DFT results

cesium lead trifluoride [Amm2, no. 38]; r²SCAN+D3(BJ); calculated energy band gap 3.48 eV
lutetium orthoaluminate [R3c, no. 161], under biaxial strain of +1.6% in the (0001) plane, other dimensions fixed; HSE06@PBE; calculated energy band gap 6.67 eV
indium(II) selenide, ultrathin sheet, in-plane εxx = εyy = +1.5%; HSE06@PBE; calculated energy band gap 2.10 eV
PbIn2Te4, sheet; HSE; calculated energy band gap 0.34 eV
SnGe3 [P3m1], -0.8% biaxial strain in the (0001) plane; GGA-PBEsol; calculated energy band gap 0.00 eV
tungsten disulphide, ultrathin sheet, uniaxially strained in-plane by +2%, normal to a shortest lattice vector, remaining dimensions unchanged; GFN1-xTB (tight binding); calculated energy band gap 1.95 eV
HfTi₃O₈ [C2/m, no. 12], ε_biax = +2.4% in the (001) plane; DFT-LDA; calculated energy band gap 1.75 eV
LuAgZnP₂ [P3m1, no. 156], +2% strain along the [0001] axis, no transverse cell relaxation; rSCAN; calculated energy band gap 0.74 eV
Ca₂ZrTiO₆ [P4/mmm, no. 123]; HSE; calculated energy band gap 3.99 eV
silicon dioxide [I4₁/amd, no. 141], -2.4% strain along the [100] axis, no transverse cell relaxation; HSE06@PBE; calculated energy band gap 8.20 eV; vs experiment: unstrained SiO2 (amorphous, fused silica): band gap 9.0 eV (298 K)
Mg₂ZnO₃ [P3̄m1, no. 164], under biaxial strain of +3% in the (0001) plane, other dimensions fixed; HSE03; calculated energy band gap 4.23 eV
HfZrS₂Se₂ [Pm, no. 6], uniaxial [010] strain of +1.6%; DFT-LDA; calculated energy band gap 0.34 eV
Mg₂Pb₃Se₅ [I4/mmm, no. 139], uniaxial [100] strain of +1.6%; HSE03; calculated energy band gap 0.89 eV
Nb₃AsP₂ [Imm2, no. 44], uniaxial [100] strain of -1%; GGA-PBE; calculated energy band gap 0.00 eV
MgCdSiGeO₆ [R3, no. 146], ε_biax = +2.25% in the (0001) plane; HSE06@PBE; calculated energy band gap 4.10 eV
α-SnSe [Pnma], +2.25% shear strain between [001] and [100]; DFT-LDA; calculated energy band gap 0.44 eV; vs experiment: unstrained SnSe (orthorhombic (GeS-type, Pnma)): band gap 0.99 eV (single crystal, 20 K, x-polarised optical absorption)
Ge₂Si [P3m1, no. 156]; HSE06@PBE; calculated energy band gap 1.03 eV
L10 PtFe [P4/mmm]; BLYP; calculated energy band gap 0.00 eV
calcite CaCO3 [R-3c]; PBE0; calculated energy band gap 7.89 eV
In₂GaSb₃ [Imm2, no. 44]; PBE+D3; calculated energy band gap 0.00 eV
rock-salt NaCl [Fm-3m], at 1 GPa; rSCAN; calculated energy band gap 6.03 eV; vs experiment: NaCl (Fm-3m) at ambient pressure: band gap 8.72 eV (from Wannier series limit, n=1 and 2 lines, optical exciton series)
Ti₃Al₅ [Pmmm, no. 47], +2% strain along the [100] axis, no transverse cell relaxation; DFT-LDA; calculated energy band gap 0.00 eV
LaYAl₂O₆ [R32, no. 155], ε_biax = -1.6% in the (0001) plane; HSE06@PBE; calculated energy band gap 6.52 eV
alpha-GeTe [R3m], -0.8% biaxial strain in the (11-20) plane; GGA-PBEsol; calculated energy band gap 0.27 eV; vs experiment: unstrained GeTe (distorted rock salt, R3m): band gap 0.6 eV